Calculated properties

Compound; Space group; observed; Method; Incompressibility [GPa]
W₂AlNiO₈; P1, no. 1; -; r2SCAN+U; 205
Ni₃Na₂O₅; P1̄, no. 2; -; r2SCAN+U; 144
Ag₂BaCl₆; Immm, no. 71; -; r2SCAN+rVV10; 40
Pd₂Li₃H₄; I4/mmm, no. 139; -; r2SCAN; 79
Cu₄ZrSc₅; P4/mmm, no. 123; -; r2SCAN; 87
titanium monoselenide; Pnma, no. 62; -; r2SCAN+rVV10; 112
ZrAl2Ge; I4/mmm; -; r2SCAN; 114
γ′-trinickel aluminide; -; bulk modulus = 174 GPa; r2SCAN; 203
GaFe₃Li₄O₈; R3̄m, no. 166; -; r2SCAN+U; 133
HgRhLa; P6̄2m, no. 189; -; r2SCAN; 92
Sr4Pd3P; Pmm2; -; r2SCAN; 40
Co₁₅Fe₂La₂; R3̄m, no. 166; -; r2SCAN; 134
Fe3NiAs4; Pm; -; r2SCAN; 100
ZnMg₂P₂; Ibca, no. 73; -; r2SCAN; 67
Ti₄NaTe₈; R3̄m, no. 166; -; r2SCAN+rVV10; 22
melilite-type Be₂Gd₂GeO₇; -; -; r2SCAN; 163
Cr₃Ta₃N; Fd3̄m, no. 227; -; r2SCAN; 257
CuMn₂P₃O₁₂; P1̄, no. 2; -; r2SCAN+U; 83
Zn2TeO5; Cmcm; -; r2SCAN; 149
ZnLiNaTe₂; P2/m, no. 10; -; r2SCAN+rVV10; 29
Pt₆NaGe₄; P6̄m2, no. 187; -; PBEsol; 176
Ca₄Se₃Cl₂; R3̄m, no. 166; -; r2SCAN+rVV10; 34
Ti₆Co₃Li₃O₁₆; P2₁, no. 4; -; r2SCAN; 141
GaCo₄Fe₃; Im3̄m, no. 229; -; r2SCAN; 204
CaZn2As2; P-3m1; -; r2SCAN+rVV10; 68
double perovskite cesium sodium yttrium chloride; -; -; r2SCAN+rVV10; 25
ZnY₂Si₃; Imm2, no. 44; -; r2SCAN; 95
delafossite copper gallium oxide; R3̄m, no. 166; bulk modulus = 202 GPa (delafossite, powder); r2SCAN+rVV10; 179
ZnMo2O4; Fd-3m; -; r2SCAN+U; 170
V₄SiSb₂; I4/mcm, no. 140; -; r2SCAN; 89
TiNdGe; P4/nmm, no. 129; -; r2SCAN; 79
NaKS; Pnma, no. 62; -; r2SCAN; 28